[PET-MAD-S 1.6 (machine-learned potential)] In6 Ir1 [P4/mmm], (110) in-plane biaxial strain of +3%: average volume per atom = 24.4 A^3/atom
[BLYP] Au2 Cd1 Se2 Si1 Te2 [Fmm2]: average volume per atom = 32.1 A^3/atom
[vdW-DF2] Ag3 Pt1 [Pm-3m], under 8 GPa: average volume per atom = 17.9 A^3/atom
[vdW-DF-cx] Al1 Ca1 F6 [Fm-3m], +0.75% axial strain in the [111] direction: average volume per atom = 17.0 A^3/atom
[hybrid DFT (HSE06)] Sc2GaAlN4 [P4/mmm]: average volume per atom = 10.2 A^3/atom
[DFT (LDA)] barium arsenide (Ba₃As₂) [P-3m1]: average volume per atom = 35.2 A^3/atom
[r²SCAN+rVV10] N1 Zn1 Zr2 [C2/m]: average volume per atom = 15.9 A^3/atom
[DFT (LDA)] Nb2PtCu [I4/mmm]: average volume per atom = 15.0 A^3/atom
[hybrid DFT (HSE06)] C3 Ge4 Sn1 [P3m1]: average volume per atom = 15.6 A^3/atom
[PET-OMAD-S (machine-learned potential)] TlCdBiCl6 [P312]: average volume per atom = 31.3 A^3/atom
[PET-OMAD-S (machine-learned potential)] ordered AlAs₀.₈Sb₀.₂ [R3m]: average volume per atom = 24.1 A^3/atom
[AM05] MgNiAgIn [F-43m]: average volume per atom = 16.2 A^3/atom
[CHGNet 0.3.0+D3(BJ) (machine-learned potential)] TeSe2 [R-3m], +2% biaxial strain in the (0001) plane (remark: doubtful: it relaxed to a cell whose proportions differ from the given one's by over 8%): average volume per atom = 26.0 A^3/atom
[LAK] NiAs-type niobium monosulfide, (10-10) in-plane biaxial strain of -1.5%: average volume per atom = 16.2 A^3/atom [expt.: unstrained NbS (P63/mmc): volume = 15.42 Å³/atom (diffraction)]
[PET-OMat-S (machine-learned potential)] Cu2 S3 Si1 [Cmc2₁], (010) in-plane biaxial strain of +2.25%: average volume per atom = 18.3 A^3/atom
[rMS-RPBEl] Li1 Na1 Se1 [P4/nmm]: average volume per atom = 21.0 A^3/atom
[PET-OMat-S (machine-learned potential)] Mo1 N4 Nb2 Ti1 [P3m1]: average volume per atom = 10.5 A^3/atom
[PET-OMat-S (machine-learned potential)] Be3 Mg1 Se1 Te3 [R3m], -1.6% axial strain in the [0001] direction: average volume per atom = 23.7 A^3/atom
[DFT (r2SCAN)] Ca1 Co1 Ge2 Mn1 [I-4m2] (remark: doubtful): average volume per atom = 17.3 A^3/atom
[GFN1-xTB (tight binding)] Al5 As4 In2 P3 [R3m]: average volume per atom = 22.8 A^3/atom
[DFT (PBEsol)] Cu5Ag [P-6m2]: average volume per atom = 12.4 A^3/atom
[MACE-MPA-0+D3(BJ) (machine-learned potential)] barium trisulfide (BaS₃) [P-42₁m], (001) in-plane biaxial strain of +0.5%: average volume per atom = 25.4 A^3/atom [expt.: unstrained BaS3 (P21212): volume = 24.16 Å³/atom (diffraction)]
[PET-OMAD-S (machine-learned potential)] ordered Sr₀.₅Ca₀.₅F₂ [P4/mmm]: average volume per atom = 14.6 A^3/atom
[AM05] Au5 Pt1 [Cmmm]: average volume per atom = 16.8 A^3/atom
[hybrid DFT (HSE06)] Ba1 N3 Ti2 [Immm]: average volume per atom = 13.1 A^3/atom
[MACE-MPA-0 (machine-learned potential)] NaAgGa2O4 [R-3m], 1 + 1 superlattice: average volume per atom = 12.6 A^3/atom
[PET-OMAD-S+D3(BJ) (machine-learned potential)] NiAs-type barium oxide [P6₃/mmc], (10-10) in-plane biaxial strain of -2%: average volume per atom = 19.1 A^3/atom
[HSE03] TiAl2 [Cmmm], -2% biaxial strain in the (100) plane: average volume per atom = 15.3 A^3/atom [expt.: unstrained TiAl2 (Cmmm): volume = 16.09 Å³/atom (diffraction)]
[DFT (r2SCAN)] Ag1 Au5 Ga2 [I4/mmm]: average volume per atom = 17.2 A^3/atom
[hybrid DFT (HSE06)] La2 P1 Ru1 [Amm2]: average volume per atom = 23.9 A^3/atom
[HSE12] Al2 Cu1 [C2/c]: average volume per atom = 14.7 A^3/atom [expt.: Al2 Cu1 (I4/mcm): volume = 14.96 Å³/atom (diffraction)]
[BEEF-vdW] ordered TiSe₁.₂₅Te₀.₇₅ [P3m1]: average volume per atom = 26.1 A^3/atom